LaPt5Al2 (I4/mmm, no. 139); DFT-r2SCAN; volume: 16.6 Å³ per atom
TaRhCu2 (I4/mmm, no. 139); vdW-DF; volume: 14.6 Å³ per atom
zinc blende ZnSe (F-43m, no. 216); DFT (LDA); volume: 21.7 Å³ per atom; vs measured: volume = 22.76 Å³/atom (diffraction)
Ag2GaSn (P4/mmm, no. 123); DFT-r2SCAN; volume: 19.4 Å³ per atom
tetradymite-type Sb2SeTe2; optPBE-vdW; volume: 32.5 Å³ per atom; vs measured: volume = 30.32 Å³/atom (302 K, diffraction)
Ag3SbS2Te2 (C2, no. 5); DFT-r2SCAN; volume: 28.2 Å³ per atom
Bi2GeS (I-42d, no. 122); DFT (LDA) (remark: doubtful: it relaxed to a cell whose proportions differ from the given one's by over 8%); volume: 31.8 Å³ per atom
CsRbSn2O3 (R-3m, no. 166), -0.8% biaxial strain parallel to (10-10); PET-OMAD-S (machine-learned potential); volume: 24.0 Å³ per atom
In2Al4P3Sb3 (P3m1, no. 156); DFT-PBEsol; volume: 26.2 Å³ per atom
Heusler VFe2Ga; DFT-r2SCAN; volume: 11.4 Å³ per atom
InBNP (Pmc21, no. 26); DFT-r2SCAN; volume: 13.8 Å³ per atom
cubic perovskite CsCaCl3; PBEsol+D3(BJ); volume: 29.4 Å³ per atom
NaTlI2 (R3m, no. 160); DFT-r2SCAN; volume: 39.4 Å³ per atom
CdScAsSe (R3m, no. 160); mBEEF; volume: 29.1 Å³ per atom
ordered Sr2MgSb1.5As0.5 (Cm, no. 8); mBEEF; volume: 33.2 Å³ per atom
Ru2PtNi (Cmmm, no. 65), +2.4% biaxial strain parallel to (100); AM05; volume: 13.4 Å³ per atom